DFT results

Compound & Space group & System & measured & Functional & Remark & Calculated direct band gap [eV] \\
\hline
KAuSe2 & P4/mbm & - & - & hybrid DFT (HSE06) & - & 2.026 \\
Tl2H2I3Br & Fmm2, #42 & +1% biaxial strain in the (001) plane & - & hybrid DFT (HSE06) & - & 2.996 \\
SnIn2ZnN4 & I-42m, #121 & - & - & hybrid DFT (HSE06) & - & 0.849 \\
Ga2Al3P3N2 & R3m & - & - & HSE03+SOC & doubtful: the gap is so narrow that the bands may be crossed or inverted & 0.124 \\
Zn2MgO3 & I-4m2, #119 & -2.25% biaxial strain in the (110) plane & Zn2MgO3 (alloy, P63mc): band gap 3.99 eV (film, optical transmission) & mBJ & - & 3.245 \\
PbSnMg2PAs3 & P1, #1 & - & - & hybrid DFT (HSE06) & - & 0.949 \\
rhombohedral LaGaO3 & R-3c & +3.6% uniaxial strain along [1-100] & unstrained LaGaO3 (orthorhombic perovskite, Pnma): band gap 4.4 eV & HLE16 & doubtful & 1.873 \\
In2SeS & R3m, #160 & - & - & rev-vdW-DF2 & - & 0.414 \\